Within PBEsol, trigonal In3Au2Ag in P3m1 is found to have a heat of formation of 0.00 eV/atom.
Within r2SCAN, monoclinic ordered RuGe0.25Si0.75 in Pm (remark: doubtful: it includes the strain energy of another functional's geometry) is found to have a heat of formation of -0.47 eV/atom.
Within LDA, tetragonal Al4CuPd in P4/mmm (remark: doubtful: it includes the strain energy of another functional's geometry) is found to have a heat of formation of -0.22 eV/atom.
Within PBEsol, trigonal ordered Ge0.125Si0.875C in P3m1 is found to have a heat of formation of -0.19 eV/atom.
Within PBE, MoVAs3 in C2/m is found to have a heat of formation of -0.32 eV/atom.
Within rSCAN, trigonal CuSb2GaTe5 in P3m1 (remark: doubtful: it includes the strain energy of another functional's geometry) is found to have a heat of formation of -0.08 eV/atom.
Within PBEsol, rhombohedral Cu4AgCo in R-3m is found to have a heat of formation of 0.64 eV/atom.
orthorhombic CoPdGe2 in Pmn21 was studied in LDA (remark: doubtful: it includes the strain energy of another functional's geometry), where its heat of formation equals -0.36 eV/atom.
Within PW91, orthorhombic CdPbSTe in Pmmn (remark: doubtful: it includes the strain energy of another functional's geometry) is found to have a heat of formation of -0.41 eV/atom.
Within PBEsol, orthorhombic TaPb2ScO6 in Pmm2 is found to have a heat of formation of -2.44 eV/atom.
trigonal Nb3Hf3C4 in P3m1 was studied in PBEsol, where its heat of formation equals -0.61 eV/atom.
Within PET-MAD-S 1.6+D3(BJ) (machine-learned potential), tetragonal In2GaPAs2 in I-4m2 is found to have a heat of formation of -0.38 eV/atom.
Within PBE, Pt3NiSi4 in Pmc21 is found to have a heat of formation of -0.63 eV/atom.
monoclinic SbBN2 in Cm was studied in rVV10, where its heat of formation equals 0.00 eV/atom.
Within LAK, orthorhombic PdPtGeSi in Pmc21 (remark: doubtful: it includes the strain energy of another functional's geometry) is found to have a heat of formation of -0.39 eV/atom.
Within PBE+U, trigonal CoCdAgF6 in P-31c is found to have a heat of formation of -2.05 eV/atom.
monoclinic AlGa2PAs2 in C2 was studied in WC (remark: doubtful: it includes the strain energy of another functional's geometry), where its heat of formation equals -0.40 eV/atom.
Within MS2, NbMoGa10 in R-3 (remark: doubtful: it includes the strain energy of another functional's geometry) is found to have a heat of formation of -0.20 eV/atom.
Within LDA, orthorhombic Ag4NbTaSc2 in Pmm2 is found to have a heat of formation of 0.07 eV/atom.
Within PBEsol, orthorhombic CoFeB2 in Amm2 is found to have a heat of formation of -0.43 eV/atom.
Within r2SCAN, triclinic AgLuAs4O12 in P-1 (remark: doubtful: it includes the strain energy of another functional's geometry) is found to have a heat of formation of -1.46 eV/atom.
Experiment gives HgSO4 (Pmn21) a formation enthalpy of -165 kcal/mol (298 K). cubic HgSO4 in F-43m was studied in LDA, where its heat of formation equals -1.04 eV/atom.
Within PBEsol, monoclinic Zr4GeAs7 in Pm is found to have a heat of formation of -0.90 eV/atom.
Within PBE, monoclinic TiHfY2O7 in Cm is found to have a heat of formation of -3.34 eV/atom.
Pt3SSe5 in P3m1 was studied in r²SCAN+rVV10 (remark: doubtful: it includes the strain energy of another functional's geometry), where its heat of formation equals -0.44 eV/atom.
hexagonal antiperovskite Ba3LiN was studied in PBEsol, where its heat of formation equals -0.35 eV/atom.
Within WC, trigonal WTiHfN3 in P3m1 is found to have a heat of formation of -1.49 eV/atom.
Within MACE-MPA-0 (machine-learned potential), rhombohedral Ti6HfC2N5 in R3m is found to have a heat of formation of -1.53 eV/atom.
Measurements on LiCl (Fm-3m) find a formation enthalpy of -408.5 kJ/mol (compiled standard enthalpy). rocksalt LiCl was studied in PBE+D3 (remark: doubtful: it includes the strain energy of another functional's geometry), where its heat of formation equals -1.98 eV/atom.
Within LDA, Ga2In3P3As2 in Imm2 (remark: doubtful: it includes the strain energy of another functional's geometry) is found to have a heat of formation of -0.23 eV/atom.
trigonal NbSi2C3 in P3m1 was studied in PBEsol, where its heat of formation equals 0.04 eV/atom.
cubic elpasolite LaLiCs2Br6 was studied in LDA, where its heat of formation equals -2.14 eV/atom.